DFT results

Within DFT (PBE), tetragonal Al1 As2 Ga2 Sb1 (space group I-4m2) is found to have a volume of 25.7 A^3/atom. rhombohedral Bi1 Li1 O3 (space group R-3c) was studied in AM05, where its volume equals 12.6 A^3/atom. Within MACE-MPA-0 (machine-learned potential), cubic perovskite BiAlO3 (space group Pm-3m) is found to have a volume of 11.0 A^3/atom. rhombohedral Al1 Ga1 In1 O6 Sc1 (space group R3) was studied in DFT (PBEsol), where its volume equals 10.6 A^3/atom. HfZr2VN4 (space group Cmmm) was studied in MACE-MPA-0 (machine-learned potential), where its volume equals 11.4 A^3/atom. Within PET-OMat-S (machine-learned potential), cubic Al4 As3 Sb1 (space group P-43m) is found to have a volume of 25.1 A^3/atom. Within DFT (PBEsol), orthorhombic Ag1 Au1 Cs2 O2 (space group Fmmm) is found to have a volume of 26.2 A^3/atom. rhombohedral Nb1 S1 Se1 (space group R3m) was studied in PBE+D3(BJ), where its volume equals 19.7 A^3/atom. Within r2SCAN meta-GGA, Pb2NiWO6 (space group Fm-3m) is found to have a volume of 12.5 A^3/atom. Within LAK, monoclinic Al2 Ga1 In1 N4 (space group Pm) is found to have a volume of 12.1 A^3/atom. hexagonal Mo1 N2 Nb1 (space group P-6m2) was studied in DFT (PBEsol), where its volume equals 10.1 A^3/atom. Within DFT (PBEsol), ferroelectric LiTaO3 (space group R3c) is found to have a volume of 10.5 A^3/atom. Experimentally, it has a volume of 10.56 Å³/atom (diffraction). monoclinic Co1 Ge1 Ni1 Si1 (space group P21/m) was studied in MACE-MPA-0 (machine-learned potential), where its volume equals 12.6 A^3/atom. Within PET-MAD-S 1.6 (machine-learned potential), orthorhombic Hf1 O2 (space group Pca21) is found to have a volume of 11.1 A^3/atom. As measured, Hf1 O2 (P21/c) has a volume of 11.53 Å³/atom (diffraction). Within DFT (PBEsol), tetragonal Se1 Si1 Zr1 (space group P4/nmm) is found to have a volume of 17.9 A^3/atom. Experimentally, Se1 Si1 Zr1 (P4/nmm) has a volume of 18.30 Å³/atom (diffraction). Within DFT (PBEsol), cubic Al3 In1 N4 (space group Pm-3m) is found to have a volume of 9.6 A^3/atom. Within SevenNet-l3i5 (machine-learned potential), rhombohedral Ga1 In1 O4 Zn1 (space group R3m) is found to have a volume of 12.2 A^3/atom. Within PET-MAD-S 1.6 (machine-learned potential), In4As3N (space group P-43m) is found to have a volume of 24.6 A^3/atom. Within MACE-MPA-0+D3(BJ) (machine-learned potential), orthorhombic In1 N4 Sc3 (space group Pmmm) is found to have a volume of 11.5 A^3/atom. Within DFT (PBEsol), LaTaO4 (space group Cmc21) is found to have a volume of 13.5 A^3/atom. When it is measured, the volume is 13.61 Å³/atom (diffraction). Within DFT (PBE), AgPS3 (space group C2/m) is found to have a volume of 25.2 A^3/atom. In the lab, it shows a volume of 21.13 Å³/atom (diffraction). Ag was studied in EAM (force field), where its volume equals 17.1 A^3/atom. Experimentally, it has a volume of 17.06 Å³/atom (diffraction). rhombohedral Li1 Na1 Nb2 O6 (space group R3) was studied in SevenNet-0 (machine-learned potential), where its volume equals 12.6 A^3/atom. Within PET-MAD-S 1.6 (machine-learned potential), hexagonal ZnTe (space group P63mc) is found to have a volume of 28.5 A^3/atom. In the lab, it shows a volume of 27.59 Å³/atom (diffraction). orthorhombic Al2 Co1 Cu1 (space group Pmc21) was studied in DFT (PBE), where its volume equals 12.7 A^3/atom. Within DFT (PBEsol), HfZr3N4 (space group Pm-3m) is found to have a volume of 11.7 A^3/atom. Within SevenNet-0 (machine-learned potential), monoclinic Cs1 Rb1 Se4 Te1 (space group Cm) (remark: doubtful: it relaxed to a cell whose proportions differ from the given one's by over 8%) is found to have a volume of 37.2 A^3/atom. Hf6CN5 (space group C2/m) was studied in DFT (PBEsol), where its volume equals 11.5 A^3/atom. Within DFT (PBE), TaNbN2 (space group P-6) is found to have a volume of 11.5 A^3/atom. Within DFT (PBE), trigonal Mg2 S1 Se5 Zn4 (space group P3m1) is found to have a volume of 24.1 A^3/atom. trigonal Al2 In1 Sb1 Sr1 (space group P3m1) was studied in PET-OMAD-S (machine-learned potential), where its volume equals 27.4 A^3/atom. Within PBE+D3, In3Ga3AsSb5 (space group Cm) is found to have a volume of 31.6 A^3/atom.